DFT results

crystal & space group & system & method & mean atomic volume [Å^3/atom] & measured \\
\hline
CdF₂ & P4₂/mnm, tetragonal & - & PET-MAD-S 1.6 (machine-learned potential) & 15.2 & CdF2 (Fm-3m): volume 13.03 Å³/atom (diffraction) \\
Al₅GaN₅P & P3m1, trigonal & - & PBE & 12.2 & - \\
O3-NaO₂Sc & - & - & MACE-MPA-0 (machine-learned potential) & 12.1 & volume 11.77 Å³/atom (diffraction) \\
AuIn₅Se₈ & F4̄3m, cubic & - & PET-OMAD-S (machine-learned potential) & 25.9 & - \\
CrFeGe₂Ir₄ & R3̄m, rhombohedral & - & PET-OMat-S (machine-learned potential) & 14.4 & - \\
CsI₆RbSn & F4̄3m, cubic & +1.5% (111) biaxial strain & PBEsol & 43.2 & - \\
CdTe₂Zn & P3m1, trigonal & - & Stillinger-Weber (force field) & 31.0 & - \\
Sn2GeSi5 & Cm & -2% uniaxial strain along [100] & GFN1-xTB (tight binding) & 24.1 & - \\
AlB₂N₃ & Cm, monoclinic & - & PBEsol & 7.4 & - \\
O₂Si & P6₃22, hexagonal & +2.4% (101̄0) biaxial strain & PBE & 16.9 & unstrained O2Si (P3221): volume 12.55 Å³/atom (diffraction) \\
SbTaBr8 & P2/m & - & PBE+D3(BJ) & 31.4 & - \\
PbSeSnTe & R3m, rhombohedral & - & rev-vdW-DF2 & 30.8 & - \\
2H-S₂Sn & P3̄m1, trigonal & [11̄00] axis strained uniaxially by +2% & PET-OMAD-S+D3(BJ) (machine-learned potential) & 21.1 & - \\
Hf₄N₆NbZr & P3m1, trigonal & +1.5% (0001) biaxial strain & PBE & 11.8 & - \\
L10 HgPt & - & - & PBE & 18.2 & volume 16.88 Å³/atom (diffraction) \\
V4InC3 & P63/mmc & - & PBE & 11.2 & - \\